Calculated properties

We ran r²SCAN+D4 on YAG (Y3Al5O12) in Ia-3d (remark: the highest polar mode's) and found that its TO phonon at Γ is 797 cm⁻¹.
In the lab, V (Im-3m) shows a = 3.04 Å (bcc, 298 K). We ran vdW-DF2 on V in Im-3m and found that its lattice constant a is 3.043 Å.
When Ti2GeC MAX phase in P63/mmc is calculated with DFT-LDA, the volume is 12.7 Å³/atom.
When millerite (nickel sulphide) in R3m, No. 160 is calculated with PBE+U, the net moment is 0.27 μB/atom.
We ran MS2 on tolbachite (copper dichloride) (remark: in its own antiferromagnetic order) and found that its net moment is 0.00 μB/atom.
We ran rev-vdW-DF2 on antifluorite dilithium sulfide in Fm-3m, No. 225 and found that its calculated least direct gap is 4.30 eV.
We ran r²SCAN0 on rock-salt CaS in Fm-3m (remark: of the electrons alone, at long wavelengths) and found that its refractive index is 2.06 and its birefringence is 0.000.
When Na3SbS4 (P-421c) is measured, a = 7.167, c = 7.299 Å (298 K, powder XRD). We ran r²SCAN+D4 on tetragonal sodium tetrathioantimonate in P-421c, No. 114 and found that its lattice constant a is 7.084 Å and its lattice constant c is 7.292 Å.
When EuTe (Fm-3m) is measured, the highest zone-centre phonon is 109.5 cm⁻¹ (film, 5 K, far-infrared transmission). When rock salt europium monotelluride in Fm-3m, No. 225 is calculated with DFT (PBE) (remark: without LO-TO splitting), the top optical phonon is 109 cm-1.
When perovskite KCuF3 in I4/mcm is calculated with B3LYP, the calculated least direct gap is 4.37 eV.
As measured, SnNb2O6 (C2/c) has a band gap of 2.3 eV. We ran DFT (PBE) on foordite tin niobate and found that its calculated band gap is 1.91 eV.
When BeH2 (Ibam) is measured, a = 4.16, b = 9.082, c = 7.707 Å (diffraction, on the paper's own axes). When alpha-BeH2 in Ibam is calculated with optB86b-vdW, the lattice constant a is 4.076 Å, the lattice constant b is 8.939 Å and the lattice constant c is 7.629 Å.